formula  space group  theory  result  experiment
Bi₂Se₃  P-3m1  HSE06+D3  volume per atom 27.9 Å3/atom  Bi2Se3 (R-3m): volume = 28.38 Å³/atom (diffraction)
LiTl₃SiS₄  R3m  GGA-PBE  total magnetic moment per atom 0.00 μB per atom  -